Calculated properties

compound  space group  case  theory  result  lab value
LiAgCu4Ga2S8  Amm2, #38  -2% biaxial strain in the (010) plane  DFT (r2SCAN)  a 7.483 Å; unit cell dimension b 7.817 Å; lattice constant c 10.13 Å; volumetric mass density 4.287 g/cm³; mean nearest-neighbour distance 2.268 Å; minimum first-shell coordination distance d_min of Ga 2.248 Å  -
Ti2CrCoPt2Al2  Pmmm, #47  -0.75% uniaxial strain along [100]  DFT-PBEsol  a 4.125 Å; unit cell dimension b 4.279 Å; lattice constant c 6.136 Å; volumetric mass density 9.977 g/cm³; mean nearest-neighbour distance 2.560 Å; minimum first-shell coordination distance d_min of Al 2.553 Å  -
Ba3EuTi4O10  I4/mmm  -  DFT-PBEsol  a 5.560 Å; lattice constant c 16.01 Å; volumetric mass density 6.144 g/cm³; mean nearest-neighbour distance 2.131 Å  -
RhCo3Ni2  Amm2, #38  +2.4% biaxial strain in the (001) plane  DFT-PBEsol  a 4.134 Å; unit cell dimension b 7.727 Å; lattice constant c 4.262 Å; volumetric mass density 9.686 g/cm³; mean nearest-neighbour distance 2.467 Å; minimum first-shell coordination distance d_min of Ni 2.452 Å  -
HfIrIn5  P4/mmm, #123  -  DFT (r2SCAN)  a 4.583 Å; lattice constant c 7.234 Å; volumetric mass density 10.33 g/cm³; mean nearest-neighbour distance 2.847 Å  -
Ag2GeS3  Cc, #9  -1.5% biaxial strain in the (001) plane  DFT-PBEsol  a 6.601 Å; unit cell dimension b 11.92 Å; lattice constant c 6.751 Å; volumetric mass density 5.010 g/cm³; mean nearest-neighbour distance 2.297 Å; minimum first-shell coordination distance d_min of Ag 2.443 Å  unstrained Ag2GeS3 (orthorhombic, Cmc21): density 4.828 g/cm³ (calculated from lattice parameters, X-ray)
Pd2AuTl  P42/mmc, #131  at 4 GPa  DFT (r2SCAN)  a 6.682 Å; lattice constant c 6.083 Å; volumetric mass density 15.02 g/cm³; mean nearest-neighbour distance 2.805 Å; minimum first-shell coordination distance d_min of Au 2.800 Å; longest Au–neighbour distance in the first coordination sphere 3.341 Å  -
delafossite PtCoO2  -  -1% uniaxial strain along [1-100]  DFT (r2SCAN)  a 2.803 Å; lattice constant c 17.82 Å; volumetric mass density 11.66 g/cm³; mean nearest-neighbour distance 1.916 Å; minimum first-shell coordination distance d_min of Co 1.888 Å; longest Co–neighbour distance in the first coordination sphere 1.894 Å  unstrained PtCoO2 (delafossite, R-3m): a = 2.82, c = 17.8 Å